Simulation summary

| crystal | method | calculated direct band gap [eV] | measured |
|---|---|---|---|
| stannite-type Cu2ZnGeSe4 | r2SCAN+D4 | 0.13 | Cu2ZnGeSe4 (I-4): band gap 1.38 eV (powder, diffuse reflectance) |